Calculated properties

In3P2N (I-4m2) / DFT (PBEsol) (remark: without LO-TO splitting) / ω_max(Γ) 416 cm-1
CaMg2Bi2 (P-3m1), external pressure of 1 GPa / GLLB-SC / hole eff. mass (directional harmonic avg.) 0.172 m_e; vs measured: CaMg2Bi2 (P-3m1) at ambient pressure: hole mass = 0.46 m_e (single crystal, density-of-states mass from room-temperature Seebeck and Hall data)
TiWCo6 (P-6m2) / DFT (r2SCAN) / bulk modulus B 275 GPa
RuCuTi2 (P4/mmm) / PBE+D2 / D(E) averaged from about 0.2 eV below to about 0.2 eV above E_F 0.953 states/eV per atom / Fermi velocity averaged over the Fermi surface 2.700 10⁵ m/s
ordered Hf0.5Ti0.5O2 (I41/amd) / DFT (r2SCAN) / atomic volume 12.1 Å3/atom
CaC2 (I4/mmm), +2.4% biaxial strain in the (100) plane, other dimensions held / DFT (r2SCAN) (remark: without LO-TO splitting) / ω_max(Γ) 1888 cm-1; vs measured: unstrained CaC2 (I4/mmm): highest zone-centre phonon = 1864 cm⁻¹ (powder, Raman at room temperature)
In2AlNAs2 (I-4m2) / DFT (PBEsol) / polycrystalline shear modulus in the Voigt-Reuss-Hill approximation 34.06 GPa / Hill Young's modulus E_H 89.33 GPa / single-crystal elastic constant C11 135.6 GPa / single-crystal elastic constant C12 41.50 GPa / single-crystal elastic constant C13 63.42 GPa / single-crystal elastic constant C33 104.1 GPa
ordered K0.75Li0.25I (Pm-3m) / DFT (PBEsol) / atomic volume 39.7 Å3/atom
ordered Ga0.5Al0.5P (R3m), lattice parameters set to GaAlAs2 values / PBE+D3(BJ) / average electron effective mass 0.10 m_e
Mo3TiN4 (Pm-3m), lattice parameters set to Hf3TiN4 values / DFT (PBE) (remark: doubtful) / D(E) averaged from about 0.2 eV below to about 0.2 eV above E_F 0.870 states/eV per atom
wurtzite CdSe / DFT (r2SCAN) / unit-cell parameter a 4.343 Å / lattice parameter c 7.084 Å / density ρ 5.492 g/cm³ / average nearest-neighbor distance 2.657 Å / shortest interatomic distance involving Cd 2.657 Å; vs measured: a = 4.299, c = 7.01 Å (hexagonal), density = 5.6738 g/cm³ (wurtzite, 298 K, X-ray density)
Li2CaGeO4 (I-42m), +4.5% biaxial strain in the (001) plane / PET-OMat-S (machine-learned potential) / atomic volume 11.6 Å3/atom; vs measured: unstrained Li2CaGeO4 (I-42m): volume = 10.89 Å³/atom (diffraction)
rock-salt SrO (Fm-3m), at 3 GPa / GW (G0W0 from PBE) / calculated energy band gap 4.92 eV; vs measured: SrO (Fm-3m) at ambient pressure: band gap = 5.8 eV
ordered Cd0.5Hg0.5Te (P-4m2) / DFT (PBEsol) (remark: doubtful) / isotropically averaged linear thermal expansion coefficient (TEC) at 300 K 5.484 ppm/°C
NaYO2 (R-3m) / DFT (PBEsol) / density ρ 4.361 g/cm³ / average nearest-neighbor distance 2.337 Å / unit-cell parameter a 3.388 Å / lattice parameter c 16.53 Å / average O-site bond length (6 nearest neighbors) 2.399 Å; vs measured: a = 3.405, c = 16.601 Å (powder XRD)
hexagonal close-packed Li / DFT (PBEsol) / D(E) averaged from about 0.4 eV below to about 0.4 eV above E_F 0.473 states/eV per atom / polycrystalline shear modulus in the Voigt-Reuss-Hill approximation 5.83 GPa / Hill Young's modulus E_H 15.32 GPa / single-crystal elastic constant C11 20.70 GPa / single-crystal elastic constant C12 12.92 GPa / single-crystal elastic constant C13 6.64 GPa; vs measured: Li (Im-3m): shear modulus = 4 GPa (298 K, Hill average of elastic constants measured by nanoindentation); Li (β (bcc, A2), Im-3m): Young's modulus = 11.4 GPa